We ran GFN1-xTB (tight binding) on chalcopyrite GaInP2 [I-42d, #122] and found that its volume per atom is 24.1 Å^3/atom.
We ran DFT-LDA on NbTa3K4O12 [Im-3m, #229] and found that its volume per atom is 12.5 Å^3/atom.
When Ir5Ta [Cmmm, #65] (+0.75% biaxial strain in the (001) plane) is calculated with r2SCAN+rVV10+SOC, the volume per atom is 14.7 Å^3/atom.
We ran PET-MAD-S 1.6 (machine-learned potential) on Cd2Si2PSbAs2 [C2] (+2% uniaxial strain along [010]) and found that its volume per atom is 24.8 Å^3/atom.
We ran WC on Ni3RuLu2 [R-3m, #166] and found that its volume per atom is 14.7 Å^3/atom.
When Mg3ZnS3Se [R3m, #160] (+0.5% biaxial strain in the (11-20) plane) is calculated with DFT (r2SCAN), the volume per atom is 22.9 Å^3/atom.
We ran DFT (r2SCAN) on Sc2C [P63mc] and found that its volume per atom is 17.9 Å^3/atom.
We ran hybrid DFT (HSE06) on AlPtZr [P-62m, #189] and found that its volume per atom is 17.6 Å^3/atom.
We ran DFT (r2SCAN) on InScN2 [P3m1, #156] (-1.5% uniaxial strain along [1-100]) and found that its volume per atom is 15.0 Å^3/atom.
When La2TeSeCl2 [Pmm2, #25] is calculated with SevenNet-0+D3(BJ) (machine-learned potential), the volume per atom is 32.9 Å^3/atom.
In the lab, RbI (Fm-3m) shows a volume of 49.21 Å³/atom (diffraction). When rocksalt RbI is calculated with DFT (r2SCAN), the volume per atom is 50.7 Å^3/atom.
Experimentally, GaAs (F-43m) has a volume of 22.59 Å³/atom (diffraction). When GaAs [P42/mnm, #136] is calculated with LAK, the volume per atom is 25.2 Å^3/atom.